DFT results

KICl2 (space group P63/mmc)
functional: HSE06
average volume per atom: 42.9 Å³/atom
experimental value: KICl2 (P21/c): volume 33.47 Å³/atom (diffraction)

CuPtB2 (space group I-4m2), at a pressure of 4.5 GPa
functional: PET-MAD-S 1.6 (machine-learned potential)
average volume per atom: 12.4 Å³/atom

Hf3S3Se2Te (space group P3m1)
functional: r2SCAN+D3(BJ)-ATM
average volume per atom: 24.8 Å³/atom

NbW4RuC6 (space group P-6m2)
functional: AM05
average volume per atom: 10.3 Å³/atom

rock-salt TiC (space group Fm-3m)
functional: r2SCAN
average volume per atom: 10.2 Å³/atom
experimental value: volume 10.13 Å³/atom (diffraction)

BaAu2PbTe4 (space group I222)
functional: PBEsol
remark: doubtful: it relaxed to a cell whose proportions differ from the given one's by over 8%
average volume per atom: 32.3 Å³/atom

SrCu3Si2 (space group P6/mmm)
functional: PBEsol
average volume per atom: 15.7 Å³/atom

In3Al3NP5 (space group P3m1)
functional: r2SCAN
average volume per atom: 21.3 Å³/atom

GaBP2 (space group P-4m2)
functional: WC
average volume per atom: 15.7 Å³/atom

cristobalite-type PNO (space group I212121), (010) in-plane biaxial strain of +2%
functional: PET-MAD-S 1.6 (machine-learned potential)
average volume per atom: 13.0 Å³/atom

InAl4PAs4 (space group R3m), uniaxially strained by +0.75% along [0001]
functional: PBEsol
average volume per atom: 23.4 Å³/atom

Ca2ZnNSb (space group P4/mmm)
functional: optB86b-vdW
average volume per atom: 19.9 Å³/atom

Cu2ZrAs2 (space group P-3m1)
functional: SG4
average volume per atom: 16.7 Å³/atom

Ir3Cu (space group Pmmm)
functional: r2SCAN+SOC
average volume per atom: 13.6 Å³/atom

MgBi4O8 (space group P-1), (001) in-plane biaxial strain of -1%
functional: PET-OMAD-S+D3(BJ) (machine-learned potential)
average volume per atom: 14.5 Å³/atom

Na7TaO6 (space group R3)
functional: PBEsol
average volume per atom: 13.0 Å³/atom

In2Ga2PSb3 (space group P3m1), uniaxially strained by +0.8% along [0001]
functional: PET-OMAD-S (machine-learned potential)
average volume per atom: 29.4 Å³/atom

ZnS (space group P3m1), -1% biaxial strain in the (10-10) plane
functional: PBEsol
average volume per atom: 19.0 Å³/atom
experimental value: unstrained ZnS (8-layer polytype, P63mc): volume 19.71 Å³/atom (diffraction)

BaFeRuO6 (space group P312)
functional: PET-OMat-S (machine-learned potential)
average volume per atom: 15.2 Å³/atom

LiInO2 (space group I41/amd)
functional: PBEsol
average volume per atom: 10.9 Å³/atom

LiAgCu (space group P3m1)
functional: HSE06
average volume per atom: 15.0 Å³/atom

KSr2O6I (space group R-3), (11-20) in-plane biaxial strain of +0.75%
functional: LDA
remark: doubtful: the cells may differ in a second way, such as a distortion that only some of them made, so their differences needn't come from the stated change
average volume per atom: 14.9 Å³/atom

Ga7P4As2Sb (space group R3m)
functional: r2SCAN
average volume per atom: 22.1 Å³/atom

IrRh2Al4 (space group Cmmm)
functional: PBEsol
average volume per atom: 14.6 Å³/atom